First-principles data

Mg$_3$RhPt$_2$In$_3$ [P31m, No. 157]
functional: PBEsol
lattice constant a: 7.682 Å
lattice constant c: 3.154 Å

HfTiGe$_2$O$_8$ [Pm, No. 6]
functional: HSE06
lattice constant a: 4.542 Å
lattice constant b: 2.986 Å
lattice constant c: 9.141 Å

Ag$_2$SnTe$_3$ [Fdd2, No. 43]
functional: PBEsol
lattice constant a: 9.042 Å
lattice constant b: 27.09 Å
lattice constant c: 12.68 Å
density: 6.134 g/cm³
mean distance to the nearest neighbour: 2.736 Å
shortest distance between two atoms: 2.715 Å

Mg$_2$AuGa$_2$ [C2/m, No. 12], mercury replacing gold ($\mathrm{Hg_{Au}}$), substituted fraction x = 1/6
functional: r²SCAN
lattice constant a: 9.929 Å
lattice constant b: 3.624 Å
lattice constant c: 11.18 Å
mean distance from the doped site to its 9 nearest neighbours: 2.867 Å
change in volume per atom: 1.037 %

Zr12Ni4Si11Ge [P1]
functional: r²SCAN
lattice constant a: 5.299 Å
lattice constant b: 7.603 Å
lattice constant c: 12.34 Å

VPt8 [I4/mmm]
functional: r²SCAN
lattice constant a: 8.335 Å
lattice constant c: 3.878 Å
density: 19.87 g/cm³
mean distance to the nearest neighbour: 2.705 Å
shortest distance between two atoms: 2.675 Å

KNa$_2$Cu$_3$P$_2$ [R$\bar{3}$m, No. 166], magnesium replacing sodium ($\mathrm{Mg_{Na}}$), substituted fraction x = 1/8
functional: r²SCAN
lattice constant a: 5.213 Å
mean distance from the doped site to its 14 nearest neighbours: 3.117 Å
change in volume per atom: -1.608 %

Cd$_5$ZnS$_6$ [R3, No. 146]
functional: r²SCAN
lattice constant a: 7.108 Å
lattice constant c: 20.04 Å

ordered Sn$_{0.4}$Si$_{0.6}$ [I$\bar{4}$m2, No. 119], boron replacing silicon ($\mathrm{B_{Si}}$) (site 1 of 3), doped with 16.7% boron
functional: r²SCAN
lattice constant a: 4.008 Å
lattice constant c: 29.48 Å
mean distance from the doped site to its 4 nearest neighbours: 2.276 Å
change in volume per atom: -7.717 %

Y$_2$PdCuAl$_4$ [Amm2, No. 38]
functional: r²SCAN
lattice constant a: 6.825 Å
lattice constant b: 4.242 Å
lattice constant c: 10.23 Å
density: 5.107 g/cm³
mean distance to the nearest neighbour: 2.625 Å
shortest distance between two atoms: 2.524 Å

Au$_3$Ag$_2$In$_4$ [P3m1, No. 156]
functional: r²SCAN
lattice constant a: 4.513 Å
lattice constant c: 11.55 Å

perovskite barium stannate, silicon replacing tin ($\mathrm{Si_{Sn}}$), doped with 25% silicon
functional: HSE06
lattice constant a: 4.033 Å
mean distance from the doped site to its 6 nearest neighbours: 1.877 Å
change in volume per atom: -6.321 %

La2BiTe [R-3m], P substituting for Te, 1 in 7
functional: r²SCAN
lattice constant a: 4.642 Å
lattice constant c: 22.59 Å
mean distance from the doped site to its 6 nearest neighbours: 3.068 Å
change in volume per atom: -1.409 %

HfNi$_2$Si$_2$ [I4/mmm, No. 139], lithium replacing silicon ($\mathrm{Li_{Si}}$), doped with 10% lithium
functional: r²SCAN
lattice constant a: 3.726 Å
lattice constant c: 9.597 Å
mean distance from the doped site to its 5 nearest neighbours: 2.256 Å
change in volume per atom: -0.169 %

Sc$_3$PdO [Cmcm, No. 63], nitrogen replacing oxygen ($\mathrm{N_{O}}$), substituted fraction x = 1/6
functional: r²SCAN
lattice constant a: 3.340 Å
lattice constant b: 11.62 Å
lattice constant c: 8.534 Å
mean distance from the doped site to its 6 nearest neighbours: 2.237 Å
change in volume per atom: 0.150 %

SrAuP [P$\bar{6}$m2, No. 187], silver replacing gold ($\mathrm{Ag_{Au}}$), doped with 25% silver
functional: r²SCAN
lattice constant a: 4.318 Å
lattice constant c: 4.334 Å
mean distance from the doped site to its 3 nearest neighbours: 2.502 Å
change in volume per atom: 0.338 %

VTiSi4 [F222]
functional: PBEsol
lattice constant a: 4.660 Å
lattice constant b: 8.055 Å
lattice constant c: 8.418 Å
density: 4.438 g/cm³
mean distance to the nearest neighbour: 2.489 Å
shortest distance between two atoms: 2.480 Å

TaFeTe$_2$ [P3m1, No. 156]
functional: r2SCAN+D3(BJ)
lattice constant a: 4.055 Å
lattice constant c: 6.811 Å
density: 8.425 g/cm³
mean distance to the nearest neighbour: 2.542 Å
mean spacing of the layers: 6.811 Å

InAlN2 [P3m1], under -0.75% of biaxial strain in the (0001) plane (on the ordered crystal's own axes)
functional: PBEsol
lattice constant a: 3.287 Å
lattice constant c: 10.91 Å

φ-AgIn2 [I4/mcm], Al substituting for Ag, 1 in 8
functional: r²SCAN
remark: doubtful: the k-mesh, or the interpolation on it, may be too coarse
lattice constant a: 6.885 Å
lattice constant c: 5.688 Å

Ga$_3$AlP$_3$As [Pmm2, No. 25]
functional: r²SCAN
lattice constant a: 3.894 Å
lattice constant b: 3.895 Å
lattice constant c: 22.05 Å

Nb$_2$S [C2/m, No. 12], selenium replacing sulfur ($\mathrm{Se_{S}}$) (site 1 of 2), substituted fraction x = 1/12
functional: r²SCAN
lattice constant a: 13.77 Å
lattice constant b: 3.374 Å
lattice constant c: 9.189 Å
mean distance from the doped site to its 6 nearest neighbours: 2.675 Å
change in volume per atom: 0.652 %

cubic strontium titanate [Pm$\bar{3}$m, No. 221], cerium replacing strontium ($\mathrm{Ce_{Sr}}$), doped with 12.5% cerium
functional: PBEsol
lattice constant a: 3.890 Å
mean distance from the doped site to its 12 nearest neighbours: 2.691 Å
change in volume per atom: -0.101 %

CuGa4Al [I4/mcm], In substituting for Ga, 12.5% In
functional: r²SCAN
lattice constant a: 6.341 Å
mean distance from the doped site to its 9 nearest neighbours: 2.877 Å

CdZn$_2$O$_3$ [Pm, No. 6], nitrogen replacing oxygen ($\mathrm{N_{O}}$) (site 4 of 6), doped with 16.7% nitrogen
functional: r²SCAN
lattice constant a: 5.843 Å
lattice constant b: 3.260 Å
lattice constant c: 8.258 Å
mean distance from the doped site to its 4 nearest neighbours: 2.048 Å
change in volume per atom: -0.208 %

AlGeTe$_3$, ultrathin sheet
functional: r²SCAN
lattice constant a: 4.026 Å
lattice constant b: 6.964 Å
height between the outermost atoms: 8.075 Å

Cr3Si-type Mo$_3$Al
functional: r²SCAN
lattice constant a: 4.946 Å
experiment: a = 4.95 Å (A15)

La$_2$RuNi$_3$Si$_4$ [P$\bar{4}$m2, No. 115], palladium replacing ruthenium ($\mathrm{Pd_{Ru}}$), substituted fraction x = 1/4
functional: r²SCAN
lattice constant a: 4.080 Å
lattice constant c: 9.874 Å
mean distance from the doped site to its 4 nearest neighbours: 2.454 Å
change in volume per atom: 0.351 %

Ca$_3$Au$_2$Ga$_7$ [C2/m, No. 12]
functional: r²SCAN
lattice constant a: 9.641 Å
lattice constant b: 5.584 Å
lattice constant c: 9.325 Å

ferroelectric lithium niobate [R3c, No. 161]
functional: r²SCAN
lattice constant a: 5.133 Å
lattice constant c: 13.88 Å
experiment: a = 5.15, c = 13.865 Å (diffraction)

MgZn$_5$S$_3$Se$_3$ [Pm, No. 6]
functional: r²SCAN
lattice constant a: 6.827 Å
lattice constant b: 3.932 Å
lattice constant c: 9.670 Å

Rb2TiBr6 [Fm-3m], In substituting for Ti, 1 in 4
functional: r²SCAN
lattice constant a: 10.59 Å
mean distance from the doped site to its 6 nearest neighbours: 2.681 Å
change in volume per atom: 0.866 %